Calculated properties

In experiments on CdS (P63mc), the ionisation energy is 7.26 eV (photoemission).
Q: What does BEEF-vdW give for CdS(101) (#136) (10.7 Å film)?
A: The VBM depth below vacuum is 6.24 eV.

Q: What does GGA-PBEsol give for K2PtAs2(100) (#63) (12.6 Å film)?
A: The work function is 2.45 eV.

Task: estimate the DFT-LDA result for Ta4W4Mo3(110) (#12) (8.9 Å film) (remark: doubtful: it includes the strain energy of another functional's geometry).
Answer: surface energy γ 3.71 J/m2

Q: What does DFT-LDA give for Sc2Se3(010) (#11) (13.3 Å film) (remark: doubtful: it includes the strain energy of another functional's geometry)?
A: The surface energy γ is 0.84 J/m2.

Task: estimate the BEEF-vdW result for a (110) film of Sc5NiAg4 (about 9 Å thick (on the ordered crystal's own axes)).
Answer: work function 3.63 eV

Task: estimate the HSE result for a (100)-oriented slab of Ti2C (about 10 Å thick, with Zr for the outermost Ti).
Answer: calculated E_gap 0.00 eV

Task: estimate the PBEsol+DMFT result for a neutral Se vacancy in CrAsSe (Pca21) (24-atom cell).
Answer: largest persistent d-electron local moment in the paramagnet 3.510 μ_B and largest equal-time local magnetic moment of any d shell 3.702 μ_B

Task: estimate the SevenNet-0 (machine-learned potential) result for the (11-20) surface of Sc2SnN (P63/mmc) (6.5 Å film).
Answer: surface energy γ 0.99 J/m2

Q: What does r²SCAN give for Sc2HfIr2(11-20) (#164) (6.7 Å film)?
A: The work function is 3.82 eV.

Q: What does HSE give for Ag7Cu(100) (#65) (15.5 Å film)?
A: The work function is 4.10 eV.

Task: estimate the DFT-LDA result for Ga2Te4Se (#12).
Answer: average electron effective mass 0.28 m0

Task: estimate the HSEsol result for the (001) surface of Mg3Zr4 (I4/mmm) (16.9 Å film).
Answer: calculated E_gap 0.00 eV

Q: What does HSE give for In-site Mg (site 1 of 3) in ordered In1.5Ga1.5BAs4 (#6) (1 in 6)?
A: The calculated largest energy gap near the Fermi level is 0.226 eV and the calculated electronic gap between occupied and empty levels is 0.000 eV.

Task: estimate the GAM result for Ba2SnBi2 (#12).
Answer: formation enthalpy -0.41 eV/atom

Q: What does HSE give for PdPt3Cu2Al2 (#42)?
A: The formation enthalpy is -0.83 eV/atom.

Q: What does BEEF-vdW give for the (101) surface of MoPt (P4/mmm) (9.0 Å film)?
A: The surface energy γ is 2.14 J/m2.

Q: What does r²SCAN give for La3YPt8 (Cm)?
A: The DOS within ~0.4 eV of EF is 0.470 states/eV per atom.

Q: What does r²SCAN give for LaScNiP2(10-10) (#186) (10.4 Å film)?
A: The surface energy γ is 1.84 J/m2.

Task: estimate the SG4 result for the (001) surface of InI2 (Pnna) (11.0 Å film).
Answer: VBM depth below vacuum 6.04 eV

Q: What does r2SCAN+SOC give for a neutral missing Cu atom (site 3 of 4) in RhPd2Cu9 (#123) (48-atom cell)?
A: The DOS within ~0.4 eV of EF is 0.555 states/eV per atom.

Q: What does optPBE-vdW give for the (100) surface of La2RuZn4 (P4/nmm) (3.5 Å film) (remark: doubtful: it includes the strain energy of another functional's geometry)?
A: The surface energy γ is 1.08 J/m2.

Task: estimate the GGA-PBEsol result for Nb3Si2 (#127).
Answer: DOS within ~0.4 eV of EF 0.596 states/eV per atom

Q: What does r2SCAN+D3(BJ)-ATM give for Cd-site Tl (site 3 of 4) in MgCd4ZnTe6 (#156) (1 in 12) (remark: doubtful)?
A: The net magnetic moment of the simulation cell (spin only) is 0.333 μ_B and the largest single-site spin moment (m_max) is 0.059 μ_B.

Task: estimate the PET-OMat-S (machine-learned potential) result for Sr2Pd4BiSb (#15).
Answer: speed of sound (shear waves, polycrystal) 1.481 km/s and Debye temperature derived from elastic moduli 169.6 K

Q: What does GGA-PBEsol give for HfGe2BiO8(100) (#119) (10.2 Å film)?
A: The surface energy γ is 0.69 J/m2.

Task: estimate the PBEsol+SOC result for Ta2RuCo3Ni2 (#65).
Answer: DOS within ~0.4 eV of EF 0.833 states/eV per atom, largest single-site spin moment (m_max) 0.714 μ_B and maximum absolute local orbital moment 0.042 μ_B

Q: What does HSEsol give for a (100)-oriented slab of CaZn2GaAl (about 10 Å thick ({100} on the underlying tetragonal axes), with In for the outermost Al)?
A: The work function is 4.12 eV.

Task: estimate the HSE result for PtNi2Ag3O6(010) (#12) (9.0 Å film).
Answer: net magnetization 0.25 Bohr magnetons per atom

Q: What does BLYP give for neutral C in an interstitial position in Hf2SnSb3 (#115) (24-atom cell)?
A: The DOS within ~0.4 eV of EF is 0.316 states/eV per atom.

Q: What does HISS give for a nanosheet of MoNCl3 (#2) (1 layer)?
A: The calculated E_gap is 3.35 eV.

Task: estimate the r²SCAN result for Y4Ir2Pd(10-11) (#166) (4.1 Å film).
Answer: average nearest-neighbor distance 2.693 Å, slab thickness between the outermost nuclei 3.302 Å and minimum atomic pair distance r_min 2.631 Å

Task: estimate the GGA-PBEsol result for Au-site Hg (next to 2 Au, 2 In and 6 Ni) in Ni2Au2In (#15) (1 in 12).
Answer: DOS within ~0.4 eV of EF 0.652 states/eV per atom